Calculated properties

RPBE run on Ga3Al3As2Sb4 in C222 finished: theoretical bandgap = 0.76 eV
HSE06@PBE run on InAlO3 in Cm finished: theoretical bandgap = 3.40 eV
revTPSS run on YTaO4 in P21/c finished: theoretical bandgap = 2.85 eV [measured: YTaO4 (phase not stated): optical gap = 5.1 eV (absorbance spectrum)]
DFT (r2SCAN) run on ferroelectric NbLiO3(11-20) surface in R3c, 10.4 Å thin film finished: theoretical bandgap = 3.55 eV [measured: bulk NbLiO3 (R3c): optical gap = 3.78 eV (single crystal, indirect, non-reduced crystal, optical absorption)]
DFT (PBEsol) run on Bi2Mg2Eu(0001) surface in P-3m1, 7.6 Å thin film finished: theoretical bandgap = 0.00 eV [measured: bulk Bi2Mg2Eu (P-3m1): band gap = 0.3 eV (powder, thermal gap from Arrhenius fit of intrinsic resistivity)]
hybrid DFT (HSE06) run on BiIn, (110)-oriented slab, about 10 Å thick, with phosphorus in place of the outermost bismuth finished: theoretical bandgap = 0.29 eV
DFT (PBEsol) run on Co4SiGe3(010) surface in Cm, 5.5 Å thin film finished: theoretical bandgap = 0.00 eV
DFT-LDA run on zincblende InSb(110) surface in F-43m, 9.3 Å thin film finished: theoretical bandgap = 0.61 eV [measured: bulk InSb (sphalerite, F-43m): band gap = 0.17 eV (300 K, direct)]